[rigid-ion Morse (force field)] BaSrTi2O6 (P4mm), -1.5% biaxial strain in the (001) plane (remark: doubtful): V/N = 12 Å^3/atom
[MACE-MPA-0 (machine-learned potential)] ZrC (P63mc): V/N = 16 Å^3/atom; vs experiment: ZrC (Fm-3m): volume = 12.98 Å³/atom (298 K, diffraction)
[r2SCAN] LiBiO3 (R-3): V/N = 12 Å^3/atom
[PBE] NaAuF4 (I4/mcm): V/N = 15 Å^3/atom; vs experiment: volume = 13.90 Å³/atom (diffraction)
[bond-order (force field)] zinc-blende CdTe (F-43m): V/N = 34 Å^3/atom; vs experiment: volume = 34.01 Å³/atom (diffraction)
[RPBE+D3] Mg3ZnO4 (P4/mmm): V/N = 10 Å^3/atom
[MACE-MPA-0 (machine-learned potential)] VTaO4 (I-4m2), -2% biaxial strain in the (110) plane: V/N = 13 Å^3/atom
[PBE] In3Ga2Sb3As2 (Imm2): V/N = 31 Å^3/atom